Calculated properties

[HSE06 hybrid DFT] zirconia (space group Pbcn): calculated minimum direct energy gap = 5.96 eV, calculated SOC-corrected band gap = 5.96 eV [measured: ZrO2 (monoclinic, P21/c): smallest direct gap = 5.3 eV (electron energy loss spectroscopy); ZrO2 (phase not stated): band gap = 5.83 eV]
[HSE06 hybrid DFT] ordered SnTe0.25Se0.75 (space group P2_13): calculated minimum direct energy gap = 1.38 eV, calculated SOC-corrected band gap = 1.27 eV
[r2SCAN+rVV10] CsLaTe2 (space group Pmmn): calculated minimum direct energy gap = 1.97 eV
[HSE06 hybrid DFT] NaInSe2 (space group I-42d): calculated minimum direct energy gap = 2.38 eV, calculated SOC-corrected band gap = 2.31 eV
[HSE06+D3] ordered MgSe0.2S0.8 (space group R3m): calculated minimum direct energy gap = 4.15 eV, calculated SOC-corrected band gap = 3.37 eV, calculated density = 3.16 g/cc, signed distance to the hull of all other phases (positive above) = 28 meV/atom
[HSE06 hybrid DFT] KNb3Mo2O14 (space group R-3m): calculated minimum direct energy gap = 4.08 eV, calculated SOC-corrected band gap = 3.78 eV, calculated density = 3.52 g/cc, signed distance to the hull of all other phases (positive above) = 54 meV/atom
[HSE06 hybrid DFT] AgAl2PSeS (space group Cmc21): calculated minimum direct energy gap = 2.36 eV, calculated SOC-corrected band gap = 2.30 eV, calculated density = 3.80 g/cc, signed distance to the hull of all other phases (positive above) = 33 meV/atom
[HSE06 hybrid DFT] CuNbO3 (space group C2/m): calculated minimum direct energy gap = 2.25 eV, calculated SOC-corrected band gap = 2.20 eV [measured: smallest direct gap = 2.09 eV (powder, diffuse reflectance), band gap = 2.0 eV (monoclinic)]
[HSE06 hybrid DFT] Bi4Ga2O9 (space group P2_1/c): calculated minimum direct energy gap = 3.83 eV, calculated SOC-corrected band gap = 3.49 eV
[HSE06 hybrid DFT] La2WO6 (space group Ccce): calculated minimum direct energy gap = 4.72 eV, calculated SOC-corrected band gap = 4.56 eV
[HSE06 hybrid DFT] La2Mg3Si3O12 (space group I4_1/acd): calculated minimum direct energy gap = 5.47 eV
[r2SCAN meta-GGA] Zr8O15H2 (space group Pmm2): calculated minimum direct energy gap = 2.47 eV
[HSE06 hybrid DFT] CdIn2Se3S (space group R-3m): calculated minimum direct energy gap = 1.35 eV, calculated SOC-corrected band gap = 1.23 eV
[HSE06 hybrid DFT] Li2MgHfO4 (space group I-4m2): calculated minimum direct energy gap = 5.45 eV
[HSE06 hybrid DFT] Ca2Gd4Al7Si3O23N (space group C2): calculated minimum direct energy gap = 4.41 eV
[r2SCAN meta-GGA] LiMg3V3O7 (space group R3): calculated minimum direct energy gap = 0.55 eV